First-principles data

Task: estimate the sX-LDA result for ZrAuGa (P63mc).
Answer: DOS within ~0.2 eV of E_F 0.255 states/eV per atom

Q: What does HSE06+D3(BJ) give for SbOCl2Br (C2/m)?
A: The volume per atom is 23.5 Å³/atom.

Task: estimate the SevenNet-0 (machine-learned potential) result for Ni2W (Immm, No. 71) (+2% biaxial strain in the (001) plane, other dimensions held).
Answer: lowest zone-centre optic mode frequency (negative when imaginary) 127.5 1/cm

Task: estimate the PBEsol result for Zn2AgBa (Fm-3m, No. 225) (remark: without LO-TO splitting).
Answer: ω_max(Γ) 145 1/cm

Task: estimate the PBEsol result for ZnSr5O6 (C2/m, No. 12).
Answer: electron effective mass m* 0.34 m_e

Task: estimate the PBEsol result for AgNb2 (Fmmm, No. 69) (on the lattice of Nb2Cu).
Answer: lowest zone-centre optic mode frequency (negative when imaginary) 108.5 1/cm

Task: estimate the MACE-MPA-0 (machine-learned potential) result for Nb4B2SnS (P-6m2, No. 187).
Answer: volume per atom 15.1 Å³/atom

Measurements on unstrained Ni2YB2C (I4/mmm) find a plasma energy of 4.25 eV (by reflectance and electron energy loss).
Q: What does r2SCAN give for Ni2YB2C (I4/mmm, No. 139) (+2.4% biaxial strain in the (100) plane)?
A: The DOS within ~0.2 eV of E_F is 0.516 states/eV per atom, the ħω_p (directional average) is 4.568 eV, the orientationally averaged ρλ figure of merit is 10.47 10⁻¹⁶ Ω m², the strain energy per atom is 10.07 meV atom⁻¹ and the mean biaxial stress (tension positive) is 6.241 GPa.

Task: estimate the r2SCAN result for OsRbF6 (R-3, No. 148) (on the lattice of KOsF6).
Answer: lowest zone-centre optic mode frequency (negative when imaginary) 92.66 1/cm

Task: estimate the LDA result for Zn2HgCd3Se6 (Cm, No. 8).
Answer: formation enthalpy -0.51 eV/atom

Task: estimate the PBEsol result for SnCu2Sr (R-3m, No. 166).
Answer: volume per atom 22.2 Å³/atom

Q: What does r²SCAN+D3(BJ) give for VSe2 (R-3m, No. 166)?
A: The volume per atom is 20.8 Å³/atom.

Measurements on unstrained TiSi2 (Fddd) find a plasma energy of 4.2 eV (Drude fit to optical constants).
Task: estimate the PBEsol result for C54 TiSi2 (Fddd) (-1% biaxial strain in the (010) plane).
Answer: DOS within ~0.2 eV of E_F 0.358 states/eV per atom, ħω_p (directional average) 5.174 eV, orientationally averaged ρλ figure of merit 12.18 10⁻¹⁶ Ω m², strain energy per atom 4.078 meV atom⁻¹ and mean biaxial stress (tension positive) -4.918 GPa

Q: What does optB86b-vdW give for greenockite (CdS) (-1.5% uniaxial strain along [1-100])?
A: The strain energy per atom is 0.859 meV atom⁻¹ and the longitudinal stress in uniaxial tension (+) or compression (−) is -0.634 GPa.

Task: estimate the MACE-MPA-0 (machine-learned potential) result for GaInScY (F-43m, No. 216).
Answer: bulk modulus B_0 63 GPa

Task: estimate the PBEsol result for Au6PdAg (I4/mmm, No. 139).
Answer: bulk modulus B_0 172 GPa